With r2SCAN+D3(BJ), we obtain for a neutral Oᵢ center in TaPt₂S₃Se₃ (#156) (36-site supercell) a largest shift of a host atom of 0.709 Å.
With r2SCAN meta-GGA, we obtain for a Mo_Zr center in ZrB₂ (#164) (1/18 substitution) a substitution energy of 2.59 eV.
Calculations on an Y₃Ag₈(001) slab (#12) (d_slab = 10.9 Å) with HSE06 hybrid DFT yield a density of states within about 0.2 eV of the Fermi level of 0.395 states/eV per atom.
Calculations on the (100) surface of Sn5SSe4 (C2/m) (6.0 Å film) with r2SCAN meta-GGA yield an electron affinity of 4.14 eV.
With r2SCAN0, we obtain for Zn₆S₅Se (#6) a calculated widest gap near the Fermi level of 4.046 eV and a calculated gap between filled and empty levels of 4.046 eV.
With DFT (PBEsol), we obtain for a Hf₄AlP(100) slab (#97) (d_slab = 13.1 Å) a work function of 3.28 eV.
With DFT (PBEsol), we obtain for a Fr₂SnI₄(100) slab (#139) (d_slab = 9.2 Å) an electron affinity of 3.44 eV.
With HSE06 hybrid DFT, we obtain for a neutral Heᵢ center in Y₃Si₂ (#127) (Y-rich limit, 30-atom supercell) (remark: doubtful: it includes the strain energy of another functional's geometry) a formation energy of 1.90 eV.
Calculations on LaYbSe₂S (#36) with HSEsol (remark: 4f levels left out) yield a calculated band gap of 1.23 eV.
With LDA (VWN), we obtain for Mn₂GeI₆ (#162) (remark: not the ground state; doubtful) a mean electron effective mass of 2.90 m_e.
Calculations on HfRu₂Si₂ (#139) with DFT (PBEsol) yield an elastic constant C33 of 337.4 GPa, an elastic constant C44 of 69.34 GPa, a Poisson's ratio (Hill average) of 0.324, a longitudinal speed of sound in a polycrystal of 5.804 km/s, a transverse speed of sound in a polycrystal of 2.964 km/s and an elastic Debye temperature of 399.4 K.
Calculations on Fe3As (P63/mmc) with DFT-LDA (remark: doubtful: it includes the strain energy of another functional's geometry) yield a formation energy of 0.06 eV/atom.
Calculations on the (001) surface of Y2Pt2In3 (C2/m) (13.6 Å film) with r2SCAN+SOC yield a density of states within about 0.2 eV of the Fermi level of 0.565 states/eV per atom.
Calculations on a neutral La vacancy in La3Y2Sn3 (P63/mcm) (32-atom cell) with HISS yield a density of states within about 0.4 eV of the Fermi level of 0.645 states/eV per atom.
With r2SCAN+D3(BJ), we obtain for an ultrathin sheet of MoSSe (#58) (thickness of 3 layers) an electron affinity of 4.16 eV.
Calculations on monoclinic ZrO₂ with r2SCAN meta-GGA yield a lattice constant a of 5.154 Å, a lattice constant b of 5.227 Å and a lattice constant c of 5.330 Å. When it is measured, a = 5.151, b = 5.212, c = 5.317 Å (high-resolution neutron powder diffraction, on the paper's own axes).
With r2SCAN+D4, we obtain for a neutral Va_S center (site 3 of 3) in Ca₆S₅ (#12) (33-site supercell) a calculated widest gap near the Fermi level of 1.883 eV and a calculated gap between filled and empty levels of 0.281 eV.
Calculations on Al substituting for Ga in Mg5GaSn (P4/mmm) (1 in 8) with HSE06 hybrid DFT (remark: doubtful) yield a density of states within about 0.4 eV of the Fermi level of 0.234 states/eV per atom.
Calculations on Ba₂PtPd (#11) with DFT (PBEsol) yield a lowest optical phonon at the zone centre (negative if imaginary) of 43.49 cm⁻¹.
Calculations on a neutral Fᵢ center in FrTl₂F₇ (#65) (30-site supercell) with HSE06 hybrid DFT yield a calculated gap between filled and empty levels of 2.271 eV, a net spin moment of the cell of 1 μB and a largest spin moment on one atom of 0.734 μB.
With PET-MAD-S 1.6 (machine-learned potential), we obtain for a neutral Zr vacancy (11-fold site) in Zr6ZnSb2 (P31m) (27-atom cell, from the pure elements) a formation energy of 2.86 eV.
Calculations on a neutral C_N center in Rb₂HgC₄N₄ (#141) (supercell size: 44 atoms, reference: pure elements) with r2SCAN+rVV10 yield a formation energy of 5.03 eV.
Calculations on a neutral Pd_Mg center in MgPtPdAg (#47) (supercell size: 32 atoms, reference: pure elements) with r2SCAN meta-GGA yield a formation energy of 1.83 eV.
Calculations on a PbSnO₃(100) slab (#12) (d_slab = 12.6 Å) with SevenNet-l3i5 (machine-learned potential) yield a surface energy of 0.35 J/m2.